Task: estimate the HISS result for silver tetracyanoborate (P-43m, No. 215) (-3% uniaxial strain along [001]).
Answer: calculated energy gap 6.6 eV

Task: estimate the TM result for dehydroxylated pyrophyllite (Al2Si4O11) (P-1) (+0.75% biaxial strain in the (001) plane).
Answer: calculated energy gap 4.2 eV

Task: estimate the GGA-PBEsol result for As1 Br1 Zn2 (I-42d, No. 122) (on the lattice of Zn2PBr).
Answer: calculated energy gap 1.2 eV

Task: estimate the r2SCAN meta-GGA result for magnesium zinc selenide (MgZn4Se5) (R-3m, No. 166).
Answer: calculated energy gap 0.0 eV

Task: estimate the PBEsol+U result for Ag1 Eu1 F1 Se1 (P4/nmm, No. 129) (+3% uniaxial strain along [110], other dimensions held).
Answer: calculated energy gap 0.5 eV
Experimentally, unstrained Ag1 Eu1 F1 Se1 (P4/nmm) has a band gap of 2.11 eV (powder, diffuse reflectance spectroscopy).

Q: What does HSE06 hybrid DFT give for YZrCu2 intermetallic (Fm-3m, No. 225)?
A: The calculated energy gap is 0.0 eV.

Q: What does HSE06 hybrid DFT give for thallium iridium telluride (TlIrTe2) (P-3m1, No. 164) (on the lattice of KIrTe2)?
A: The calculated energy gap is 0.0 eV.

Task: estimate the DFT-LDA result for BaLaRh2Ge2 (P4mm).
Answer: calculated energy gap 0.0 eV

Task: estimate the GAM result for Br2 I3 In1 K4 (C2/m, No. 12).
Answer: calculated energy gap 2.7 eV

Task: estimate the r²SCAN+SOC result for SrZrCu2 intermetallic (P4/mmm, No. 123).
Answer: calculated energy gap 0.0 eV

Q: What does r2SCAN meta-GGA give for Ag1 Cs2 O2 Rb3 Te1 (Pmm2, No. 25)?
A: The calculated energy gap is 1.5 eV.

Q: What does GGA-PBEsol give for NbPd2 intermetallic (I4/mmm, No. 139)?
A: The calculated energy gap is 0.0 eV.

Task: estimate the r²SCAN+SOC result for L12 Fe3Pt (Pm-3m, No. 221) (+1.5% biaxial strain in the (111) plane).
Answer: calculated energy gap 0.0 eV

Task: estimate the DD-r²SCANH+SOC result for Sr2P2O2S3 (C2/m).
Answer: calculated energy gap 1.6 eV

Q: What does GGA-PBEsol give for zinc nitride (ZnN6) (C2, No. 5) (+1% uniaxial strain along [100])?
A: The calculated energy gap is 3.5 eV.

Q: What does HSE06 hybrid DFT give for Ba2 S1 Se5 (C2, No. 5)?
A: The calculated energy gap is 1.4 eV.